Calculated properties

formula; symmetry; case; method; result; observed
CoNi3Si8; Cmmm; As_Si center (next to 2 Co, 2 Ni and 6 Si), 1 of 16 replaced; DFT-PBEsol; "a-axis length 7.620 Å; b-axis lattice constant 10.77 Å; c 3.812 Å; avg. dopant–NN distance (10 neighbors) 2.580 Å; relative change in volume per atom 1.889 %"; -
rhombohedral BaTiO3; R3m; -; DFT-PBE; "a-axis length 5.728 Å; c 7.071 Å"; a = 5.657, c = 6.957 Å (diffraction)
rock-salt BaTe; -; -; DFT-PBE; a-axis length 7.076 Å; a = 6.99 Å (powder, X-ray diffraction)
NbMoS4; Cm; -; r2SCAN+D3(BJ); "a-axis length 12.16 Å; b-axis lattice constant 3.260 Å; c 5.659 Å; ρ_calc 4.751 g/cm^3; avg. NN distance r_NN 2.419 Å; angle between the a and c axes of the conventional cell 99.05 deg"; -